FePtPdNi [Pmmm, No. 47], (010) in-plane biaxial strain of +1.5%, no out-of-plane cell relaxation by PBEsol => net spin moment 1.17 Bohr magnetons per atom
Ag2Cu3PdSn2 [Pm] by LDA => ρ 10.34 g/cm3, mean nearest-neighbour (NN) spacing 2.684 Å, lattice parameter a 4.842 Å, unit-cell parameter b 4.409 Å, lattice parameter c 5.643 Å, β angle of the conventional unit cell 91.24 degrees
h-BN by rev-vdW-DF2 => volume per atom 9.0 Å³ per atom [experiment: volume = 9.04 Å³/atom (diffraction)]
InSbSeTe₂, isolated sheet, in the BiSbSeTe₂ lattice by PBE (remark: doubtful) => IP 5.06 eV
SbGaB₂N₄ [Amm2, No. 38] by LDA (remark: doubtful: it includes the strain energy of another functional's geometry) => formation enthalpy -0.21 eV/atom
HfRu₂IrO₈ [P2/m, No. 10] by PBEsol => density of electronic states g(E) within roughly 0.4 eV on either side of the Fermi level 0.551 states/eV per atom
Li2TaNbO6 [C2/c] by MACE-MPA-0 (machine-learned potential) => volume per atom 12.7 Å³ per atom
AsTaO₄ [Cmmm, No. 65] by PBE => calculated min. direct gap 1.302 eV
wolframite-type MgWO₄ [P2/c, No. 13], (100) in-plane biaxial strain of -0.8% by PBEsol (remark: doubtful) => m_h* (harmonic average over directions) 2.385 mₑ
YScIn₂N₄ [Pmm2, No. 25], -0.8% uniaxial strain parallel to [100] by optB86b-vdW => volume per atom 12.8 Å³ per atom
GaAlAs₂ [Cm, No. 8], P3m1 configuration by PBE => total-energy difference E − E(ordered Pmn21) -0.181 meV per atom
Sn₃Ge₅ [P3m1, No. 156], under an applied pressure of 2 GPa by r2SCAN => volume per atom 26.5 Å³ per atom